LiNCO (Cmcm, #63)
functional: r²SCAN+D3(BJ)
atomic volume: 10.6 Å³ per atom

BiSb3STe5 (Pm, #6), +2.4% [001] uniaxial strain
functional: SevenNet-0+D3(BJ) (machine-learned potential)
atomic volume: 30.9 Å³ per atom

AgGaSiSe4 (I-4, #82)
functional: r²SCAN+D3(BJ)
atomic volume: 24.2 Å³ per atom

YTi2Rh3 (P4/mmm)
functional: HSE
atomic volume: 16.3 Å³ per atom

Ag3Pt (I4/mmm, #139)
functional: r²SCAN+SOC
atomic volume: 16.6 Å³ per atom

ScRbO2 (R-3m)
functional: GGA-PBEsol
atomic volume: 16.3 Å³ per atom
observed: ScRbO2 (P63/mmc): volume 14.63 Å³/atom (diffraction)

LiInO2 (I-42d)
functional: r²SCAN
atomic volume: 12.8 Å³ per atom

Cs2MoF5 (P4/mmm, #123)
functional: HISS
remark: not the ground state
atomic volume: 23.4 Å³ per atom

ordered Ca3Si0.5Ge0.5O (Imm2, #44), pressure: 2 GPa
functional: r²SCAN
atomic volume: 20.2 Å³ per atom

Na3BaCa2P2Sb (Amm2)
functional: MACE-MPA-0 (machine-learned potential)
atomic volume: 26.8 Å³ per atom

AgAl2O3I (Cm, #8)
functional: r²SCAN
atomic volume: 16.0 Å³ per atom

ordered Ba2In2.5Ga0.5Si (Imm2, #44)
functional: r²SCAN
atomic volume: 32.6 Å³ per atom

TiV2CN2 (Cm, #8)
functional: HSEsol
atomic volume: 8.8 Å³ per atom

trigonal selenium, biaxial ε∥ = +3%, (0001) plane
functional: r²SCAN+rVV10
atomic volume: 28.1 Å³ per atom
observed: unstrained Se (P3121): volume 27.26 Å³/atom (diffraction)

rock-salt tin(II) telluride (Fm-3m, #225)
functional: GGA-PBEsol
atomic volume: 30.8 Å³ per atom
observed: volume 31.11 Å³/atom (diffraction)

ZnHg3S2Te2 (R3m)
functional: DFT-LDA
atomic volume: 27.5 Å³ per atom

Sn5GeSi3C (Cm, #8), biaxial ε∥ = -1.5%, (001) plane
functional: PET-OMat-S (machine-learned potential)
atomic volume: 25.1 Å³ per atom

caesium hexafluorotitanate (Cs2TiF6) (P-3m1, #164)
functional: r²SCAN
atomic volume: 18.4 Å³ per atom
observed: volume 18.59 Å³/atom (295 K, diffraction)

ordered CuBS0.5Te0.5Se (C2, #5)
functional: DFT-LDA
atomic volume: 16.6 Å³ per atom

CaAu (Cmcm)
functional: r²SCAN+SOC
atomic volume: 25.1 Å³ per atom

Sc2GaN3 (C2/c, #15)
functional: GGA-PBEsol
atomic volume: 10.6 Å³ per atom

LaY2ZrO (P4/mmm)
functional: SCAN+rVV10
atomic volume: 23.4 Å³ per atom

SrNi2As2 (I4/mmm)
functional: r²SCAN
atomic volume: 18.2 Å³ per atom

cesium hexafluorohafnate (Cs2HfF6) (P-3m1, #164)
functional: PET-OMat-S (machine-learned potential)
atomic volume: 20.8 Å³ per atom
observed: volume 19.65 Å³/atom (diffraction)